Simulation summary

orthorhombic MnNi$_2$Cu in No. 65, uniaxial [100] strain of -0.5% by LDA (remark: doubtful) -> density of states N(E) averaged over approximately E$_F$ ± 0.4 eV 0.887 states/eV per atom
trigonal AuAgSn$_2$ in No. 156, constrained to the AuCuSn$_2$ lattice by GGA-PBE -> density of states N(E) averaged over approximately E$_F$ ± 0.4 eV 0.329 states/eV per atom
trigonal Cd$_3$MnAs$_2$I$_2$ in No. 156, FM by LDA (remark: doubtful) -> density of states N(E) averaged over approximately E$_F$ ± 0.4 eV 0.222 states/eV per atom, degree of spin polarisation around E$_F$ -47.16 %
hexagonal B$_3$N$_2$As in No. 187, constrained to the B$_3$N$_2$P lattice by rev-vdW-DF2 -> density of states N(E) averaged over approximately E$_F$ ± 0.4 eV 0.178 states/eV per atom
tetragonal Ba$_2$AuAlCl$_8$ in No. 99 by GGA-PBE -> density of states N(E) averaged over approximately E$_F$ ± 0.4 eV 0.099 states/eV per atom
orthorhombic TaVSe$_5$ in No. 51 by LDA -> density of states N(E) averaged over approximately E$_F$ ± 0.4 eV 0.667 states/eV per atom, degree of spin polarisation around E$_F$ 19.46 %, largest atomic spin magnetic moment 0.819 μB
delta-LiV$_2$O$_5$ by r²SCAN -> density of states N(E) averaged over approximately E$_F$ ± 0.4 eV 0.243 states/eV per atom
orthorhombic CdSTe$_4$ in No. 31 by GGA-PBEsol -> density of states N(E) averaged over approximately E$_F$ ± 0.4 eV 0.546 states/eV per atom
rhombohedral Al$_4$C$_2$TeSe in No. 160 by GGA-PBEsol -> density of states N(E) averaged over approximately E$_F$ ± 0.4 eV 0.102 states/eV per atom
tetragonal Nb$_5$Si$_3$ (pentaniobium trisilicide) in No. 140, +3% biaxial strain parallel to (001) by optB88-vdW -> density of states N(E) averaged over approximately E$_F$ ± 0.4 eV 0.466 states/eV per atom
tetragonal spinel manganese(II,III) oxide by GGA-PBEsol (remark: not the ground state) -> density of states N(E) averaged over approximately E$_F$ ± 0.4 eV 0.286 states/eV per atom, degree of spin polarisation around E$_F$ 36.23 %, largest atomic spin magnetic moment 3.783 μB [observed: ordered moment = 4.2 μB (give or take 0.1, for Mn²⁺ on the tetrahedral site, the largest, at 10 K, by neutron diffraction, on a powder of the natural mineral)]
pyrite-type PtSb2 in Pa-3 by GGA-PBE -> density of states N(E) averaged over approximately E$_F$ ± 0.4 eV 0.205 states/eV per atom
trigonal TiTaNbC$_3$ in No. 164, at p = 2 GPa by GGA-PBEsol -> density of states N(E) averaged over approximately E$_F$ ± 0.4 eV 0.313 states/eV per atom
trigonal Hg$_4$Ga$_4$SSe$_7$ in No. 156, at p = 2 GPa by AM05 -> density of states N(E) averaged over approximately E$_F$ ± 0.4 eV 0.471 states/eV per atom
monoclinic B$_6$N$_5$P in No. 8 by LDA -> density of states N(E) averaged over approximately E$_F$ ± 0.4 eV 0.106 states/eV per atom
orthorhombic CoWP in No. 62 by AM05 -> density of states N(E) averaged over approximately E$_F$ ± 0.4 eV 0.608 states/eV per atom